Sr3V2O8 (R-3m): calculated and measured properties

### Band gap
| source | value | notes |
|---|---|---|
| WC | 3.69 eV | calculated |
| LC-ωPBE | 10.82 eV | calculated |
| GGA-PBEsol | 3.65 eV | calculated |
| mBJ | 4.48 eV | calculated |
| HSE | 5.29 eV | calculated |
| rSCAN | 4.02 eV | calculated |
| mTASK | 4.83 eV | calculated |
| N12 | 3.58 eV | calculated |
| PBE0 | 6.13 eV | calculated |
| DD-r2SCANH | 6.55 eV | calculated |
| PBEsol+U | 3.97 eV | calculated |
| vdW-DF3-opt2 | 3.75 eV | calculated |
| MS0 | 4.15 eV | calculated |
| HISS+SOC | 6.25 eV | calculated |
| expt. | 3.85 eV | optical gap, rhombohedral, fundamental absorption boundary, optical absorption |
| expt. | 3.75 eV | optical gap, powder, diffuse reflectance edge |
| expt. | 3.45 eV | powder, 295 K, UV-visible diffuse reflectance |